intermetallic BaMgAu2 [R-3m] by AM05 => volume 26 Å³/atom
intermetallic Ta2Pb [I4/mmm] by r²SCAN+SOC => volume 20 Å³/atom
ordered SnS0.5Te0.25Se0.25 [Pm] by SCAN+rVV10 => volume 27 Å³/atom
SnGe7 [I-42m] by vdW-DF3-opt2 => volume 20 Å³/atom
barium aluminum platinum silicide BaAl2PtSi [I4mm] by r²SCAN+rVV10 => volume 21 Å³/atom
Ag2Zr2Zn [I4/mmm] by r²SCAN => volume 19 Å³/atom
Ba2OTe [P4/nmm] by MS-B86bl => volume 33 Å³/atom; vs expt.: volume 31.49 Å³/atom (200 K, diffraction)
Ta4CP [C2/m] by HSE => volume 15 Å³/atom
AlB2-type hafnium diboride [P6/mmm], uniaxial [11-20] strain of -1.5% by HSE => volume 10 Å³/atom; vs expt.: unstrained HfB2 (P6/mmm): volume 9.90 Å³/atom (diffraction)
scheelite lutetium vanadate by r²SCAN => volume 11 Å³/atom; vs expt.: LuVO4 (I41/amd): volume 12.80 Å³/atom (298 K, diffraction)
Ga2Al5P4Sb3 [R3m] by GGA-PBEsol => volume 24 Å³/atom
intermetallic Mg3IrAu2 [P4/mmm] by HSE => volume 17 Å³/atom
CaSbN [P2_1/m] by r²SCAN+D3(BJ)-ATM => volume 20 Å³/atom
titanium gallium oxide Ti6GaO [R-3] by GGA-PBEsol => volume 15 Å³/atom
SrSbNO2 [Ima2] by mBEEF => volume 13 Å³/atom
tantalum tungsten germanide TaWGe [P4/nmm] by GGA-PBEsol => volume 16 Å³/atom
potassium indium bismuth chloride K2InBiCl6 [R3] by PET-MAD-S 1.6 (machine-learned potential) => volume 34 Å³/atom
infinite-layer CaCuO2 by MS2 => volume 12 Å³/atom
intermetallic Au2NiIn [I4/mmm] by r²SCAN => volume 16 Å³/atom
ordered Mg0.5Hg0.25Zn0.25Se [P-4m2] by GGA-PBEsol => volume 26 Å³/atom
Zn3BN3 [P4/mmm] by DFT-LDA => volume 10 Å³/atom
ordered NaBeP0.5As0.5 [P-6m2] by GGA-PBEsol => volume 18 Å³/atom
intermetallic LaCuGa [C2/m] by SevenNet-l3i5 (machine-learned potential) => volume 22 Å³/atom
bismuth selenide bromide [P6_3mc] by SCAN+rVV10 => volume 32 Å³/atom